Computed values

Within r2SCANh, HgMg7S6Se2 in P3m1 is found to have a theoretical lowest direct band-gap energy E$_{dir}$ of 2.380 eV.
Within LMBJ, trigonal ZrAs$_{2}$O$_{6}$F$_{2}$ in P$\bar{3}$m1, No. 164 (+2.4% [0001] uniaxial strain, lateral dimensions fixed) is found to have a theoretical lowest direct band-gap energy E$_{dir}$ of 5.760 eV.
Within r2SCAN, trigonal MgHgCdS$_{3}$ in P3m1, No. 156 is found to have a theoretical lowest direct band-gap energy E$_{dir}$ of 1.138 eV.
monoclinic Mg$_{4}$HgPbSe$_{4}$Te$_{2}$ in Cm, No. 8 ((010) biaxial strain, ε = +1.5%) was studied in LDA, where its theoretical lowest direct band-gap energy E$_{dir}$ equals 1.361 eV.
orthorhombic chlorotrifluoromethane in Cmc2$_{1}$, No. 36 (under 2 GPa) was studied in HSE06+D3, where its theoretical lowest direct band-gap energy E$_{dir}$ equals 8.801 eV.
Within HSE06, rhombohedral Ba$_{2}$Pd$_{6}$GaAs in R$\bar{3}$m, No. 166 (remark: doubtful) is found to have a theoretical lowest direct band-gap energy E$_{dir}$ of 0.221 eV.
Within r2SCAN0, rhombohedral zinc indium selenide in R3m, No. 160 is found to have a theoretical lowest direct band-gap energy E$_{dir}$ of 1.566 eV. Experiment gives ZnIn2Se4 (alloy, I-42m) a smallest direct gap of 1.82 eV.
Within GW (G0W0 from HSE06), tetragonal germanium diselenide in I$\bar{4}$2d, No. 122 (biaxially strained by +2.4% in the (001) plane, cell otherwise fixed) is found to have a theoretical lowest direct band-gap energy E$_{dir}$ of 3.443 eV. Experiment gives unstrained GeSe2 (P21/c) a band gap of 2.5 eV (crystalline).
Ga7AlTe3Se5 in P3m1 was studied in GLLB-SC, where its theoretical lowest direct band-gap energy E$_{dir}$ equals 1.430 eV.
orthorhombic C$_{2}$H$_{3}$P in Cmc2$_{1}$, No. 36 was studied in HSE12, where its theoretical lowest direct band-gap energy E$_{dir}$ equals 5.003 eV.
Within HSE06, rhombohedral YGa$_{5}$AlN$_{7}$ in R3m, No. 160 (in the YSc$_{5}$AlN$_{7}$ lattice) is found to have a theoretical lowest direct band-gap energy E$_{dir}$ of 1.668 eV.
Within HSE06, rhombohedral ZrTiPd$_{2}$Si$_{2}$ in R3m, No. 160 ((11$\bar{2}$0) biaxial strain, ε = +2.4%) is found to have a theoretical lowest direct band-gap energy E$_{dir}$ of 1.498 eV, a median optical excitation energy of 3.394 eV, an energy difference ΔE with respect to the unstrained lattice of 16.06 meV per atom and a half-trace of the in-plane stress tensor (compression negative) of 5.976 GPa.
hexagonal lutetium iodide in P6$_{3}$/m, No. 176 (strained +5.4% in shear between [0001] and [11$\bar{2}$0]) was studied in r2SCAN+D4, where its theoretical lowest direct band-gap energy E$_{dir}$ equals 2.808 eV. As measured, unstrained LuI3 (R-3) has a band gap of 4.2 eV.
orthorhombic Li$_{2}$HgGeS$_{2}$Se$_{2}$ in Fmm2, No. 42 ((001) biaxial strain, ε = -1%) was studied in LDA, where its theoretical lowest direct band-gap energy E$_{dir}$ equals 1.103 eV.
Within HSE06+D3, rhombohedral HfOI$_{2}$ in R3m, No. 160 (under 0.5 GPa) is found to have a theoretical lowest direct band-gap energy E$_{dir}$ of 1.889 eV and a median optical excitation energy of 6.416 eV.
monoclinic Cu$_{4}$CdSi$_{2}$S$_{7}$ in C2, No. 5 was studied in HSE06, where its theoretical lowest direct band-gap energy E$_{dir}$ equals 2.455 eV.
cubic NbCoSi in F$\bar{4}$3m, No. 216 was studied in HSEsol, where its theoretical lowest direct band-gap energy E$_{dir}$ equals 1.894 eV.
Within HSE06+D3, monoclinic Mo$_{3}$S$_{4}$Se$_{2}$ in Cm, No. 8 ((001) biaxial strain, ε = -1.5%) is found to have a theoretical lowest direct band-gap energy E$_{dir}$ of 1.900 eV, an energy difference ΔE with respect to the unstrained lattice of 3.786 meV per atom and a half-trace of the in-plane stress tensor (compression negative) of -2.114 GPa.
Within HSE06, monoclinic BaSrLaBiO$_{6}$ in Cm, No. 8 (in the BaSrLaTaO$_{6}$ lattice) is found to have a theoretical lowest direct band-gap energy E$_{dir}$ of 4.167 eV and a median optical excitation energy of 9.925 eV.
Within HSE06, monoclinic AgCd$_{2}$GaSe$_{4}$ in Cm, No. 8 (biaxially strained by +2% in the (010) plane, cell otherwise fixed) is found to have a theoretical lowest direct band-gap energy E$_{dir}$ of 0.580 eV. When unstrained AgCd2GaSe4 (Pmn21) is measured, the band gap is 1.7 eV (293 K, optical absorption edge).
Within DD-RSH-CAM, monoclinic Cs$_{4}$BiAsO$_{5}$ in Cm, No. 8 is found to have a theoretical lowest direct band-gap energy E$_{dir}$ of 4.957 eV and a median optical excitation energy of 11.11 eV.
Within r2SCAN+D3(BJ), monoclinic C$_{4}$H$_{4}$N$_{6}$S$_{2}$ in C2/c, No. 15 is found to have a theoretical lowest direct band-gap energy E$_{dir}$ of 3.756 eV.
Within r2SCAN, chalcopyrite-type zinc germanium phosphide ((110) biaxial strain, ε = -1.5%) is found to have a theoretical lowest direct band-gap energy E$_{dir}$ of 1.392 eV. In the lab, unstrained ZnGeP2 (chalcopyrite, I-42d) shows a smallest direct gap of 2.37 eV (300 K, A transition, pseudodirect material).
Within HSEsol, a 2D slab of SnHfS$_{2}$Se$_{2}$ (remark: doubtful: the gap is so narrow that the bands may be crossed or inverted) is found to have a theoretical lowest direct band-gap energy E$_{dir}$ of 0.868 eV.